Computed values

Formula & Space group & System & Method & Remark & Result & observed \\
\hline
WMo3S2Se6 & Cm & neutral Mo vacancy (site 3 of 3), 24-atom cell & r²SCAN+D3(BJ) & - & computed energy separation between the highest filled and lowest empty states 0.000 eV & - \\
ScInAl2O6 & R3 & - & PBEsol & - & CBM effective mass 0.39 m0 & - \\
TaB & - & (110) film, about 11 Å thick & LDA & - & E_vac − E_F 4.57 eV & - \\
In₄La₃Cl & I4/mcm & - & MACE-MPA-0 (machine-learned potential) & - & ΔE_f -0.87 eV atom⁻¹ & - \\
NiPtRu₂ & P3m1 & (112̄0) face, 6.7 Å thick layer & PBEsol & - & electronic DOS in a window of about ±0.2 eV centered on the Fermi energy 1.516 states/eV per atom & - \\
body-centered cubic niobium & - & (111) face, 7.6 Å thick layer & PBEsol & - & surface energy σ 2.65 J m⁻² & Nb (Im-3m): mean surface energy 2.21 J/m² (at melting point, in vacuum, zero creep) \\
PdFe₇ & Im3̄m & - & PBE & - & V/N 12.3 Å^3/atom & - \\
beta-gallium selenide & P6₃/mmc & isolated sheet, 2 layers thick & GLLB-SC & - & CBM effective mass 0.16 m0 & - \\
B2 rhodium aluminide & - & (110) face, 8.5 Å thick layer & optB86b-vdW & doubtful: it includes the strain energy of another functional's geometry & surface energy σ 2.15 J m⁻² & - \\
AlIn₃P₄ & R3m & Zn(Al) center, substituted fraction x = 1/4 & LDA & - & computed largest energy gap near the Fermi level 0.848 eV; computed energy separation between the highest filled and lowest empty states 0.000 eV & AlIn3P4 (alloy, P63mc): band gap 2.05 eV (nanostructure, 300 K, cathodoluminescence) \\
CuCo₂ & P3̄m1 & (112̄0) face, 6.2 Å thick layer & PBEsol & - & magnetization M 1.13 μB per atom & - \\
PtAuSn8 & - & (010) film, about 12 Å thick (on the ordered crystal's own axes), with Pb for the outermost Sn & r²SCAN+rVV10+SOC & - & E_vac − E_F 3.77 eV & - \\
TaGaCd₂P₄ & Pmm2 & Ge(P) center (next to 2 Cd and 2 Ta), substituted fraction x = 1/16 & PBE & - & computed energy separation between the highest filled and lowest empty states 0.000 eV & - \\
GaAl₃As₄ & P4̄3m & - & r²SCAN+D3(BJ) & - & computed band gap E_g 1.48 eV & Ga0.25Al0.75As (alloy, F-43m): band gap 2.0 eV (300 K, indirect, Schottky barrier photoresponse) \\
Nb₃TaC₄ & Pm3̄m & neutral V(Nb) center, 32-site supercell, all Δμ = 0 relative to the elemental phases & PW91 & doubtful: it includes the strain energy of another functional's geometry & defect formation energy 4.27 eV & - \\
BiLaO₂I₂ & P4mm & isolated sheet, 3 layers thick & r²SCAN+rVV10 & doubtful & E_vac − E_VBM 6.76 eV & - \\
B4 zinc oxide & - & (101̄0) face, 5.7 Å thick layer & PBE & - & electron affinity 4.53 eV & electron affinity 4.6 eV ((10-10) face) \\
CdCa₂C₃N₆ & C2/m & - & PBEsol & - & mass density 3.122 g/cm3; mean nearest-neighbor separation 1.529 Å; unit cell dimension a 6.252 Å; b-axis length 10.80 Å; unit cell dimension c 5.343 Å; angle between the a and c axes of the conventional cell 112.8 ° & - \\
Zn₂CdMgO₄ & P3m1 & neutral Mgᵢ center, supercell of 32 atoms & PBEsol & - & computed largest energy gap near the Fermi level 0.359 eV; computed energy separation between the highest filled and lowest empty states 0.359 eV & - \\
palladium(II) selenide & P6₃/mmc & - & PET-OMAD-S (machine-learned potential) & - & ΔE_f -0.31 eV atom⁻¹ & - \\
Li4BaSe2I2 & P4/mmm & - & PBE & - & ΔE_f -1.37 eV atom⁻¹ & - \\
GaBP₂ & P4̄m2 & - & PBEsol & - & bulk modulus K 117 GPa & - \\
V₃NbO₈ & Pmm2 & - & r2SCAN & - & electronic DOS in a window of about ±0.4 eV centered on the Fermi energy 0.233 states/eV per atom; DOS spin polarization near E_F 97.94 %; highest spin moment of any atom 1.473 Bohr magnetons & - \\
InAlSc₄N₆ & Cm & - & PBEsol & - & CBM effective mass 0.39 m0 & - \\
Co & - & (111) film, about 8 Å thick & PBEsol & - & unit cell dimension a 2.450 Å; mean nearest-neighbor separation 2.394 Å; thickness t measured between outermost atomic centres 5.918 Å & - \\
Cu₃Ag₃Au₂ & P4mm & Pt(Au) center (next to 4 Ag and 8 Cu), substituted fraction x = 1/8 & PBEsol & - & electronic DOS in a window of about ±0.4 eV centered on the Fermi energy 0.263 states/eV per atom & - \\
Cu₄KSe₃ & P4/mmm & - & PBEsol & - & electronic DOS in a window of about ±0.4 eV centered on the Fermi energy 0.451 states/eV per atom & - \\
Ni₂Co₃Si₁₀ & C2/m & - & LDA & - & electronic DOS in a window of about ±0.4 eV centered on the Fermi energy 0.228 states/eV per atom & - \\
NbWS2Te2 & P3m1 & I substituting for Te (next to 3 W), 1 in 8 & LDA & doubtful: the average over energy may be far from the value at the Fermi level itself, and can even change the other way & electronic DOS in a window of about ±0.4 eV centered on the Fermi energy 0.453 states/eV per atom & - \\
Sr₂K₅P₃ & I4/mmm & - & MACE-MPA-0+D3(BJ) (machine-learned potential) & - & V/N 31.2 Å^3/atom & - \\
Zn₄Te₃Se & P4̄3m & - & PBEsol & - & ΔE_f -0.45 eV atom⁻¹ & - \\
MoPO5 & P4/n & Si substituting for P, 1 in 4 & r2SCAN & doubtful: it includes the strain energy of another functional's geometry & energy of substitution -1.05 eV & - \\